Computed values

Within HSE06@PBE, a sheet of WMoSe3Te (-1.5% uniaxial strain along a shortest lattice vector) is found to have a calculated band gap of 1.87 eV.

Within GW (G0W0 from PBE), B1 MgO (biaxial ε_∥ = -1.6%, (111) plane) is found to have a calculated band gap of 7.15 eV. When unstrained MgO (Fm-3m) is measured, the band gap is 8.0 eV (probably optical gap).

Within GFN1-xTB (tight binding), ordered Ge0.5Si2.5N4 in Pm, #6 (+1% uniaxial deformation along [010]) is found to have a calculated band gap of 3.90 eV.

Ag4Au in Ccce, #68 (constrained to the AuSn4 lattice) was studied in DFT (PBEsol), where its calculated band gap equals 0.00 eV.

Within DFT (PBEsol), CuAu-I-type GaAs0.5Sb0.5 (biaxial ε_∥ = +1.2%, (001) plane) is found to have a calculated band gap of 0.00 eV. In experiments on unstrained GaAs0.5Sb0.5 (alloy, F-43m), the band gap is 0.81 eV.

AlNO4 in P3_121, #152 was studied in HSE06@PBE, where its calculated band gap equals 7.77 eV.

NiSb3 in Im-3, #204 (constrained to the RhSb3 lattice) was studied in DFT (PBEsol), where its calculated band gap equals 0.00 eV.

Within rSCAN, an isolated sheet of GaIn2Se3 is found to have a calculated band gap of 2.11 eV.

Within HSE06@PBE, Cd2SSe in P3m1 (at 0.5 GPa) is found to have a calculated band gap of 1.63 eV.

ordered CdSe0.5Te0.5 in P-4m2, #115 (biaxial ε_∥ = -1.6%, (001) plane) was studied in mBJ, where its calculated band gap equals 1.64 eV.

CuPt-ordered InP0.5As0.5 in R3m, #160 was studied in SCAN, where its calculated band gap equals 0.39 eV.

Within r2SCAN+rVV10, Fe4N in Pm-3m is found to have a calculated band gap of 0.00 eV.

tetragonal TlSe was studied in rSCAN, where its calculated band gap equals 0.36 eV. Experimentally, TlSe (I4/mcm) has a band gap of 0.74 eV (298 K).

Within HSEsol, BiTeCl in P63mc is found to have a calculated band gap of 1.70 eV. In experiments on it, the band gap is 0.77 eV (an absorption edge that doping may raise slightly, at 5 K, by infrared transmission, on thin flakes).

Within DFT (PBE), Sn3Ge4Se4Te3 in R3m, #160 is found to have a calculated band gap of 0.21 eV.

Within DFT (PBE), V2TiRuO8 in Cm, #8 (constrained to the HfTiV2O8 lattice) is found to have a calculated band gap of 0.00 eV.

Within GW (G0W0 from PBE), SnSiO4 in I-4 (+1% biaxial strain in the (110) plane) is found to have a calculated band gap of 5.94 eV.

TlBiSeTe in R3m (-2% biaxial strain in the (0001) plane) was studied in PBE0@PBE (remark: doubtful: the step to a band edge, which was taken from another method's bands, may not hold here), where its calculated band gap equals 0.83 eV.

Within HSE06@PBE, an isolated sheet of ordered WS1.5Se0.5 is found to have a calculated band gap of 2.40 eV.

ordered ZnS0.5Se0.5 in P3m1, #156 was studied in HSE06 hybrid DFT, where its calculated band gap equals 2.75 eV.

ordered Ga0.875Al0.125N in Cm, #8 (-0.5% uniaxial deformation along [010]) was studied in DFT-LDA, where its calculated band gap equals 1.93 eV.

Within DFT (PBEsol), CrRb2F6 in Fm-3m, #225 (biaxial ε_∥ = +1%, (001) plane) is found to have a calculated band gap of 0.00 eV.

ZrHf2Se4Te2 in C2/m, #12 (biaxial ε_∥ = +2.4%, (100) plane) was studied in PBE+D3(BJ), where its calculated band gap equals 0.00 eV.

Ge9SnSi2 in Cm (+3% uniaxial strain along [010]) was studied in GFN1-xTB (tight binding), where its calculated band gap equals 0.00 eV.